Computed values

At the HSE level, a film, in (110) orientation, of TiTaWAl (approx. thickness 12 Å, Cu instead of the outermost Al) shows a work function φ of 4.7 eV.

At the r2SCAN+D3(BJ) level, a free-standing 2D crystal of 1T-palladium diselenide (2L) shows a work function φ of 5.1 eV. When PdSe2 (puckered pentagonal layered, Pbca) is measured, the work function is 4.88 eV (film, 20 layers, Kelvin probe force microscopy).

At the GGA-PBEsol level, the (110) surface of ZrAuGa (Pnma) (6.9 Å film) shows a work function φ of 4.2 eV.

At the N12 level, Sn substituting for Sb in a sheet of Cu$_2$Sb$_2$S$_5$ (sublattice concentration 1/8) shows a work function φ of 5.8 eV.

At the HSE level, TaMn$_2$Ge (110) (Fm$\bar{3}$m) (6.2 Å slab) shows a work function φ of 4.4 eV.

According to r2SCAN+SOC, Nb$_2$PtAl$_3$ (10$\bar{1}$0) (P6$_3$/mmc) (9.0 Å slab) has a work function φ of 4.0 eV.

At the GGA-PBEsol level, MoMnAs (110) (F$\bar{4}$3m) (5.9 Å slab) (remark: doubtful) shows a work function φ of 4.5 eV.

According to rVV10, a film, in (11$\bar{2}$0) orientation, of BaAuGe (about 9 Å thick, orientation given in the ordered crystal's axes, with lanthanum in place of the outermost barium) has a work function φ of 3.9 eV.